cubic Ba$_{2}$GaTaO$_{6}$ [Fm$\bar{3}$m, #225]
functional: mBEEF
computed smallest direct gap: 4.429 eV

LaTi2Al4 [I4/mmm]
functional: PBEsol+DMFT
computed band gap: 0.00 eV

tetragonal Y$_{2}$ZnIn [P4/mmm, #123], -2.4% [001] uniaxial strain
functional: LAK
density of states within about 0.2 eV of the Fermi level: 0.605 states/eV per atom
mean Fermi velocity: 3.954 10⁵ m/s
energy relative to the unstrained cell: 2.628 meV/atom
uniaxial stress, positive in tension: -1.201 GPa

tetragonal Al$_{6}$P$_{5}$As [P$\bar{4}$m2, #115], +0.8% [001] uniaxial strain
functional: SOGGA11
computed smallest direct gap: 1.045 eV

HfSeH2 [Pmn21], -2% uniaxial strain along [100]
functional: DFT (r2SCAN)
energy relative to the unstrained cell: 3.431 meV/atom
uniaxial stress, positive in tension: -4.666 GPa

trigonal MgZnO$_{2}$ [P$\bar{3}$m1, #164], +0.5% [0001] uniaxial strain
functional: DFT (r2SCAN)
energy relative to the unstrained cell: 0.208 meV/atom
uniaxial stress, positive in tension: 1.498 GPa

tetragonal BaMnSb [P4/nmm, #129]
functional: HSEsol
remark: not the ground state
volume: 29.5 Å³/atom

tetragonal Zn$_{5}$SeTe$_{4}$ [I$\bar{4}$m2, #119]
functional: MGGAC
computed smallest direct gap: 2.459 eV

orthorhombic Sn$_{5}$GeC$_{4}$ [Imm2, #44]
functional: DFT (r2SCAN)
formation energy: 0.75 eV/atom

trigonal ZrNbCSi [P$\bar{3}$m1, #164], in the ZrNbCGe lattice
functional: DFT (r2SCAN)
resistivity from phonons at 300 K (in the basal plane): 32.67 μΩ cm
resistivity from phonons at 300 K (along c): 44.23 μΩ cm
electron-phonon coupling constant λ: 0.490
electrons' mean free path at 300 K: 5.141 nm

triclinic BaCuAgSnS$_{3}$Se [P1, #1]
functional: AM05
remark: doubtful: it includes the strain energy of another functional's geometry
formation energy: -0.72 eV/atom

cubic Hf$_{2}$MnRu [Fm$\bar{3}$m, #225]
functional: PET-OMat-S (machine-learned potential)
bulk modulus: 168 GPa

zinc-blende CdS [F-43m], -0.5% biaxial strain in the (110) plane
functional: DD-PBE0
computed band gap: 2.10 eV
measured: unstrained CdS (sphalerite, F-43m): band gap = 2.42 eV (298 K)

gray Se
functional: r2SCAN+D3(BJ)
lowest optical phonon at the zone centre (negative if imaginary): 107.1 cm⁻¹
mean lattice thermal conductivity at 300 K: 2.108 W/(m K)
lattice thermal conductivity across the c axis at 300 K: 0.850 W/(m K)
lattice thermal conductivity along the c axis at 300 K: 4.625 W/(m K)
mean lattice thermal conductivity at 300 K with a single isotope of each element: 2.147 W/(m K)
measured: thermal conductivity = 2.04 W/(m K) (300 K), thermal conductivity = 1.31 W/(m K) (gray, in the basal plane, 300 K), thermal conductivity = 4.52 W/(m K) (gray, along c, 300 K)

cubic LiZrIrSn [F$\bar{4}$3m, #216]
functional: DFT (r2SCAN)
computed band gap: 1.78 eV

orthorhombic BaPd$_{2}$Pt$_{2}$Ag [Imm2, #44]
functional: DFT-PBEsol
lowest optical phonon at the zone centre (negative if imaginary): 43.54 cm⁻¹

epsilon-TiO
functional: PET-OMat-S (machine-learned potential)
volume: 10.5 Å³/atom
measured: TiO (Fm-3m): volume = 9.11 Å³/atom (diffraction)

rhombohedral BaCa$_{8}$P$_{6}$ [R$\bar{3}$, #148]
functional: DFT-PBEsol
static dielectric constant: 16.5

trigonal TiSnTaSe$_{6}$ [P3m1, #156], -2% (10$\bar{1}$0) biaxial strain
functional: HSE06+D3(BJ)
density of states within about 0.2 eV of the Fermi level: 0.235 states/eV per atom
energy relative to the unstrained cell: 6.241 meV/atom
mean in-plane stress, positive in tension: -2.424 GPa

tetragonal Al$_{3}$PAs$_{2}$ [I$\bar{4}$m2, #119]
functional: r2SCAN+D3(BJ)
computed smallest direct gap: 2.184 eV

rhombohedral TaO [R$\bar{3}$m, #166]
functional: DFT-PBEsol
volume: 10.8 Å³/atom
measured: TaO (Fm-3m): volume = 10.81 Å³/atom (diffraction)

rhombohedral Ca$_{2}$ScIO$_{6}$ [R3, #146]
functional: LC-ωPBE
computed smallest direct gap: 9.358 eV
elastic constant C11: 112.4 GPa
elastic constant C12: 175.7 GPa
elastic constant C13: 49.70 GPa
elastic constant C33: 128.6 GPa
elastic constant C44: 18.60 GPa

Ge2Sn4SiC [Amm2]
functional: r2SCAN+SOC
density of states within about 0.4 eV of the Fermi level: 0.182 states/eV per atom

trigonal Ta$_{2}$CO [P3m1, #156], in the Ta$_{2}$CN lattice
functional: DFT (r2SCAN)
computed band gap: 0.00 eV

hexagonal NaNbS$_{2}$ [P$\bar{6}$m2, #187]
functional: HSE03
computed band gap: 0.84 eV

cubic YRhTe [F$\bar{4}$3m, #216]
functional: PET-OMAD-S (machine-learned potential)
volume: 22.3 Å³/atom

trigonal Hf$_{4}$In$_{2}$CO [P$\bar{3}$m1, #164]
functional: PET-OMat-S (machine-learned potential)
remark: without LO-TO splitting
highest zone-center phonon frequency: 606 cm-1

Cs2RbInF4 [P2/m, no. 10]
functional: PBEsol+D3(BJ)
volume: 22.8 Å³/atom

NaMgSb [P4/nmm]
functional: SCAN
computed smallest direct gap: 1.540 eV

tetragonal YZr$_{2}$Pt$_{2}$Rh [I4mm, #107]
functional: DFT-PBEsol
density: 11.22 g/cm³
mean distance to the nearest neighbour: 2.815 Å
lattice constant a: 4.698 Å
lattice constant c: 20.49 Å
mean distance from Rh to its 13 nearest neighbours: 3.038 Å
mean distance from Pt to its 13 nearest neighbours: 3.052 Å

tetragonal AgCuHgSnS$_{4}$ [I$\bar{4}$, #82]
functional: hybrid DFT (HSE06)
mean electron effective mass: 0.12 m_e

RbK2TaSe4 [I-42m, no. 121]
functional: r2SCAN+D3(BJ)-ATM
mean electronic relative permittivity: 3.543
long-wavelength refractive index (mean over directions): 1.882
birefringence (extraordinary less ordinary index): -0.029